DFT results

Q: What does a Pourbaix diagram (r2SCAN+U, with tabulated energies of ions and oxides) give for triclinic K2Mn7Fe4O20(OH)2 (P1) (pH: 13)?
A: The thermodynamic driving force for aqueous decomposition at pH 13 and a potential of 1 V is 0.04 eV per atom, the proportion of atoms other than O and H forming aqueous or gaseous species at 1 V and pH 13 is 6 % and the V(O-containing solid products)/V(parent) at pH 13, E = 1 V is 0.9.